DFT results

When BiSbAs₂ (R3m, no. 160) ([11̄00] axis strained uniaxially by +0.5%) is calculated with LDA, the theoretical VBM–CBM gap is 0.00 eV.
When CoPtSi₄ (P4/mmm, no. 123) is calculated with HSEsol, the theoretical VBM–CBM gap is 0.00 eV.
When AgAuIn₂ (Amm2, no. 38) (lattice fixed to that of AgZnIn₂) is calculated with rev-vdW-DF2, the theoretical VBM–CBM gap is 0.00 eV.
We ran BEEF-vdW on Mo₃Ru₂Cu₃ (P4̄m2, no. 115) and found that its theoretical VBM–CBM gap is 0.00 eV.
When NbW₂MoC₄ (Cmm2, no. 35) is calculated with HSE06, the theoretical VBM–CBM gap is 0.00 eV.
We ran HSE06 on V₃C₂N (Immm, no. 71) (+1.5% (001) biaxial strain, out-of-plane dimension fixed) and found that its theoretical VBM–CBM gap is 0.00 eV.
We ran HSE06 on Pt₃TeSOSe₃ (Cm, no. 8) and found that its theoretical VBM–CBM gap is 0.54 eV.
When TiRu₂RhAl₂ (P2/m, no. 10) is calculated with MS-PBEl, the theoretical VBM–CBM gap is 0.00 eV.
When YO (P6₃/mmc, no. 194) is calculated with optB86b-vdW, the theoretical VBM–CBM gap is 0.00 eV.
When Sn₃CdZn₂O₆ (P3m1, no. 156) is calculated with sX-LDA, the theoretical VBM–CBM gap is 0.00 eV.
When ceria (CeO2) (Fm-3m) is calculated with optB88-vdW, the theoretical VBM–CBM gap is 0.73 eV. Experiment gives it a band gap of 3.2 eV (approximate value).
We ran HISS on ZnGa₂SiAs₄ (I4̄2m, no. 121) ((100) plane strained biaxially by -1%) and found that its theoretical VBM–CBM gap is 2.06 eV.
When FeC₂N₂S₂ (C2/m, no. 12) ([100] axis strained uniaxially by -0.75%) is calculated with HSE06 (remark: not the ground state), the theoretical VBM–CBM gap is 2.58 eV. As measured, unstrained FeC2N2S2 (C2/m) has a band gap of 3.2 eV (powder, diffuse reflectance).
We ran DD-r2SCANH on ordered GaTe₀.₅S₀.₅ (P6₃mc, no. 186) (at p = 2 GPa) and found that its theoretical VBM–CBM gap is 1.57 eV.
When BaBiAsO₆ (P312, no. 149) is calculated with HSE06, the theoretical VBM–CBM gap is 3.20 eV.
When Ge₂SnS₃Se₃ (P3m1, no. 156) is calculated with r2SCAN, the theoretical VBM–CBM gap is 0.15 eV.
We ran revPBE0 on MgZn₂In₂Se₆ (P1, no. 1) ((100) plane strained biaxially by -1%) and found that its theoretical VBM–CBM gap is 2.66 eV.
When VMoWS₄ (Cm, no. 8) is calculated with OFR2 (remark: not the ground state), the theoretical VBM–CBM gap is 0.00 eV.
When cubic Zr₂C (Fd3̄m, no. 227) is calculated with PBEsol, the theoretical VBM–CBM gap is 0.00 eV.
We ran HISS+SOC on Ta₂WCB₂ (Amm2, no. 38) and found that its theoretical VBM–CBM gap is 0.00 eV.
When LaInTe2 (R3m) is calculated with HSE06, the theoretical VBM–CBM gap is 0.93 eV.
We ran HSEsol on AlInSi2S6 (Cm) and found that its theoretical VBM–CBM gap is 1.90 eV.
We ran WC on TaPtAl (F4̄3m, no. 216) and found that its theoretical VBM–CBM gap is 0.62 eV.
We ran r2SCAN0 on CdHg2STe2 (P3m1) and found that its theoretical VBM–CBM gap is 0.98 eV.
We ran DD-r2SCANH on YAlO₃ (P3m1, no. 156) ((0001) plane strained biaxially by -2%) and found that its theoretical VBM–CBM gap is 5.88 eV.
We ran optB88-vdW on Zr₄PdHg (P4/mmm, no. 123) and found that its theoretical VBM–CBM gap is 0.00 eV.
When ordered Sn₀.₅Si₀.₅P (Cm, no. 8) is calculated with r2SCAN+D3(BJ), the theoretical VBM–CBM gap is 0.24 eV.
When stannite-type Cu₂HgSnTe₄ (+2.25% (001) biaxial strain, out-of-plane dimension fixed) is calculated with LDA, the theoretical VBM–CBM gap is 0.00 eV.
When CaBiAsO₆ (P312, no. 149) ((112̄0) plane strained biaxially by -1%) is calculated with GLLB-SC, the theoretical VBM–CBM gap is 3.70 eV.
We ran B3PW91 on stannite Cu2ZnGeSe4 (I-42m) and found that its theoretical VBM–CBM gap is 1.11 eV. Experimentally, Cu2ZnGeSe4 (phase not stated) has a band gap of 1.6 eV (direct).
We ran r2SCAN on Cd₃Zn₃SeTe₅ (P3m1, no. 156) ([0001] axis strained uniaxially by +2%) and found that its theoretical VBM–CBM gap is 0.67 eV.
We ran RS-DDH on SrTa₂S₆ (P3̄1m, no. 162) and found that its theoretical VBM–CBM gap is 2.11 eV.